Co3Pd (Imm2) (spins alternating (100) planes) was studied in DFT-PBE, where its electronic DOS in a window of about ±0.4 eV centered on the Fermi energy equals 1.848 states/eV per atom, its maximum atom-resolved spin moment equals 1.769 μB and its energy relative to the ferromagnetically initialized state equals 253.2 meV per Co atom.

Within DFT-PBEsol, HfNb (C2/m) is found to have a ΔE_f of 0.19 eV atom⁻¹.

Within DFT-PBEsol, Nb2CN (R-3m) (+0.8% uniaxial strain along [0001]) is found to have an average volume per atom of 11.1 Å^3/atom.

Within DFT-PBE, TiW (Cmmm) (+3% biaxial strain in the (010) plane, other dimensions held) is found to have a minimum optical phonon frequency ω_min at the Γ point (imaginary modes negative) of 133.4 1/cm.

cubic SrRuO3 (Pm-3m) (at 6 GPa) was studied in DFT-PBE (remark: not the ground state), where its electronic DOS in a window of about ±0.2 eV centered on the Fermi energy equals 0.434 states/eV per atom, its DOS spin polarization near E_F equals -4.50 % and its maximum atom-resolved spin moment equals 1.018 μB. Measurements on SrRuO3 (Pnma) at ambient pressure find an ordered moment of 1.4 μB (for Ru, neutron powder diffraction).

rhombohedral ordered Sn0.25Si0.75O2 (R3m, no. 160) was studied in MACE-MPA-0+D3(BJ) (machine-learned potential), where its average volume per atom equals 19.6 Å^3/atom.

Within DFT-PBEsol, rhombohedral Zr2Co2PSb (R3m, no. 160) is found to have a computed E_g (direct) of 1.073 eV.

Within DFT-PBEsol, trigonal Mo2RhPt (P3m1, no. 156) is found to have an electronic DOS in a window of about ±0.2 eV centered on the Fermi energy of 1.089 states/eV per atom.

Within HSEsol, rhombohedral ScBi2FeO6 (R3, no. 146) (uniaxially strained by -0.75% along [0001]) (remark: not the ground state) is found to have a computed E_g of 3.44 eV.

YTaO4 (P-4m2) (at 2.5 GPa) was studied in DFT-PBEsol, where its lattice parameter a equals 3.536 Å, its lattice parameter c equals 5.304 Å, its mass per unit volume equals 8.359 g/cm3, its mean nearest-neighbour distance equals 2.089 Å, its d_min(O–first shell) equals 2.014 Å and its longest O bond length in the first coordination shell equals 2.539 Å. Experiment gives YTaO4 (phase not stated) at ambient pressure a density of 7.5 g/cm³ (Nb-activated phosphor).

trigonal InAl5N3As3 (P3m1, no. 156) (under 6 GPa) was studied in PBE+D3(BJ), where its electronic DOS in a window of about ±0.4 eV centered on the Fermi energy equals 0.235 states/eV per atom.

TiMoSi4 (F222) (+2% uniaxial strain along [100]) was studied in DFT-PBE, where its electronic DOS in a window of about ±0.2 eV centered on the Fermi energy equals 0.388 states/eV per atom.

orthorhombic AlBN2 (Amm2, no. 38) was studied in rev-vdW-DF2, where its computed E_g (direct) equals 3.005 eV.

Within DFT (LDA), W3MoTe8 (P-6m2) (-3% biaxial strain in the (0001) plane) is found to have a computed E_g of 0.64 eV.

Ni2InSb (Immm) was studied in PET-OMat-S (machine-learned potential) (remark: without LO-TO splitting), where its highest phonon wavenumber at q = 0 (without LO–TO splitting) equals 144 1/cm.

HfTi3N4 (Cmmm) (+3% biaxial strain in the (100) plane, other dimensions held) was studied in TPSS, where its electronic DOS in a window of about ±0.2 eV centered on the Fermi energy equals 0.448 states/eV per atom.

Within DFT (LDA), rhombohedral C3Si2 (R3m, no. 160) (biaxially strained by -3% in the (11-20) plane) (remark: doubtful: the gap is so narrow that the bands may be crossed or inverted) is found to have a computed E_g of 0.14 eV.

Within SevenNet-l3i5 (machine-learned potential), Sr3Zr2PbO9 (P4/mmm) is found to have a ΔE_f of -2.67 eV atom⁻¹.

Within PBE+U, Gd2Ga2Ge5 (C2/m) is found to have an average volume per atom of 21.0 Å^3/atom.

Within DFT-PBE, rhombohedral PtAgCu2 (R-3m, no. 166) (uniaxially strained by +1.6% along [0001]) is found to have an average lateral strain of -0.389 %.

SrH4As2O8 (P-1) (on the lattice of CaH4As2O8) was studied in DFT-PBE, where its computed E_g equals 3.88 eV.

Within DFT-PBEsol, orthorhombic Li2ScTa (Pmm2, no. 25) (uniaxially strained by +1.5% along [100]) is found to have a computed E_g of 0.00 eV.

orthorhombic ordered Sc0.75Al0.25N (Cmmm, no. 65) was studied in DFT-PBEsol (remark: doubtful: the gap is so narrow that the bands may be crossed or inverted), where its computed E_g (direct) equals 0.143 eV.

Within DFT-PBEsol, tetragonal Nb2AlCN2 (I4mm, no. 107) is found to have a ΔE_f of -0.97 eV atom⁻¹.